Q: What does GGA-PBEsol give for the silver copper oxide AgCuO (space group Cmme) (at 5 GPa)?
A: The longest O bond length in the first coordination shell is 1.815 angstrom and the volume change is -10.94 %.

Q: What does r²SCAN give for the potassium niobium selenide KNbSe₃ (space group R3m) (at 3 GPa)?
A: The lattice constant a is 7.107 angstrom, the cell length c is 8.915 angstrom, the mass density is 4.712 g/cm3, the mean NN distance is 2.610 angstrom, the min. Nb–1NN distance is 2.374 angstrom and the longest Nb bond length in the first coordination shell is 2.374 angstrom.

Q: What does GGA-PBE give for a sheet of zirconium platinum selenide ZrPtSe₄?
A: The EA is 4.67 eV.

Task: estimate the r²SCAN result for the sodium chromium gold oxide Na₄CrAuO₅ (space group Cmcm).
Answer: net spin moment 0.27 μB per atom

Q: What does r²SCAN give for CaPbCrNbO₆ (space group F-43m) (remark: doubtful: it includes the strain energy of another functional's geometry)?
A: The E_f is -2.61 eV/atom.

Task: estimate the GGA-PBE result for Sb₃V₃N₈ (space group Pm).
Answer: atomic volume 17.2 Å³ per atom

Task: estimate the LDA result for cesium nickel chloride (space group R-3m) (remark: doubtful).
Answer: atomic volume 22.4 Å³ per atom
Experimentally, CsNiCl3 (P63/mmc) has a volume of 25.93 Å³/atom (100 K, diffraction).

Q: What does EAM (force field) give for the W-Re compound W₂Re (space group Fmmm) (+2% biaxial strain in the (001) plane)?
A: The strain-induced change in total energy is 24.79 meV per atom and the average in-plane normal stress (+ tensile, − compressive) is 11.82 GPa.

Q: What does r²SCAN give for GeSc₂Se₂Te₂ (space group I-4m2) (-2% biaxial strain in the (001) plane)?
A: The lattice constant a is 5.667 angstrom, the cell length c is 11.04 angstrom, the mass density is 5.391 g/cm3, the mean NN distance is 2.776 angstrom, the min. Te–1NN distance is 2.836 angstrom and the longest Te bond length in the first coordination shell is 2.884 angstrom.

Task: estimate the GGA-PBEsol result for a sheet of Re2Se3S (-1.5% biaxial strain in its plane).
Answer: hole eff. mass (directional harmonic avg.) 1.517 m₀, strain-induced change in total energy 8.582 meV per atom and average in-plane stress (tensile positive) -2.770 N/m

Task: estimate the GGA-PBEsol result for the strontium zinc nitride Sr₂ZnN₂ (space group I4/mmm) (+2% biaxial strain in the (100) plane).
Answer: wavenumber of the lowest-lying optical phonon at the Brillouin zone centre (negative if imaginary) 106.7 cm⁻¹

Q: What does LDA give for potassium bifluoride (space group I4/mcm) (+1.5% uniaxial strain along [100], other dimensions held)?
A: The strain-induced change in total energy is 0.150 meV per atom and the axial stress under uniaxial loading (tensile positive) is 0.995 GPa.

Task: estimate the GGA-PBE result for β-potassium carbonate (space group C2/c).
Answer: E_f -1.80 eV/atom
Experiment gives K2CO3 (monoclinic, P21/c) a formation enthalpy of -273.93 kcal/mol.

Task: estimate the rigid-ion Morse (force field) result for the scandium titanium oxide Sc₂Ti₂O₇ (space group C2/m) (+1.5% biaxial strain in the (010) plane).
Answer: atomic volume 13.4 Å³ per atom

Q: What does GGA-PBEsol give for Fe3Co10Mn (space group P3m1)?
A: The E_f is 0.04 eV/atom.

Q: What does r²SCAN give for the barium cobalt indium oxide BaCo₄InO₇ (space group Cmc2₁)?
A: The net spin moment is 0.07 μB per atom.

Task: estimate the r²SCAN result for the Nb-Mo-Cu compound NbMoCu₆ (space group P-6m2).
Answer: electronic density of states near the Fermi level (within about 0.2 eV) 0.841 states/eV per atom

Q: What does GGA-PBE give for the sodium copper chloride NaCuCl₂ (space group P3m1)?
A: The atomic volume is 24.4 Å³ per atom.

Q: What does r²SCAN give for the ruthenium molybdenum silicide Ru₂MoSi₆ (space group I4/mmm)?
A: The mass density is 6.553 g/cm3, the mean NN distance is 2.494 angstrom, the lattice constant a is 3.225 angstrom, the cell length c is 22.74 angstrom and the average nearest-neighbor distance at the 10-coordinate Ru site is 2.574 angstrom.

Q: What does HSE06@PBE give for GeSi5N8 (space group R-3m) (+0.75% biaxial strain in the (0001) plane)?
A: The calculated E_g is 3.61 eV.

Q: What does GGA-PBE give for Mg₂Hg₂S₃Se (space group R3m) (on the lattice of Cd2Hg2S3Se)?
A: The hole eff. mass (directional harmonic avg.) is 0.234 m₀.

Task: estimate the GGA-PBE result for body-centered cubic ruthenium.
Answer: atomic volume 14.4 Å³ per atom
In the lab, Ru (P63/mmc) shows a volume of 13.55 Å³/atom (diffraction).

Task: estimate the PBE+D3(BJ) result for AlB₅Sb₆ (space group Amm2).
Answer: mass density 4.891 g/cm3, mean NN distance 2.185 angstrom, lattice constant a 7.179 angstrom, unit-cell parameter b 3.810 angstrom, cell length c 20.15 angstrom and Sb-site bond distance averaged over the first neighbor shell 2.180 angstrom

Task: estimate the GGA-PBEsol result for the iridium vanadium oxide Ir₃VO₆ (space group R3).
Answer: net spin moment 0.20 μB per atom

Q: What does GGA-PBE give for the Ir-Co compound IrCo₂ (space group Immm)?
A: The electronic density of states near the Fermi level (within about 0.4 eV) is 1.442 states/eV per atom and the maximum site-projected spin moment is 1.238 μ_B.

Task: estimate the GGA-PBE result for Hf2ZrTiO8 (space group Cm).
Answer: lattice constant a 11.92 angstrom, unit-cell parameter b 3.548 angstrom, cell length c 6.171 angstrom, mass density 8.064 g/cm3, mean NN distance 2.088 angstrom and β (conventional cell) 99.95 deg

Q: What does vdW-DF-cx give for MnTiO2Br2 (space group Pmm2)?
A: The E_f is -2.05 eV/atom.

Task: estimate the LDA result for Mg3Zn3SSe5 (space group Cm) (+1.5% biaxial strain in the (001) plane).
Answer: hole eff. mass (directional harmonic avg.) 0.373 m₀, strain-induced change in total energy 3.438 meV per atom and average in-plane normal stress (+ tensile, − compressive) 1.537 GPa

Task: estimate the GGA-PBE result for K2TaNbSe6 (space group Fm-3m) (at 4 GPa).
Answer: atomic volume 25.4 Å³ per atom

Q: What does GGA-PBEsol give for Hf2AuCuSi4 (space group P-4m2) (+0.8% biaxial strain in the (110) plane)?
A: The lattice constant a is 3.718 angstrom, the cell length c is 9.106 angstrom, the mass density is 9.627 g/cm3, the mean NN distance is 2.606 angstrom, the min. Hf–1NN distance is 2.715 angstrom and the longest Hf bond length in the first coordination shell is 3.097 angstrom.

Q: What does GGA-PBEsol give for pyrochlore Bi2Sn2O7 (space group Fd-3m) (at 1.5 GPa)?
A: The atomic volume is 13.5 Å³ per atom.

Q: What does r²SCAN give for BaMnSb2 (space group I4/mmm) (+0.75% uniaxial strain along [110])?
A: The net spin moment is 0.00 μB per atom.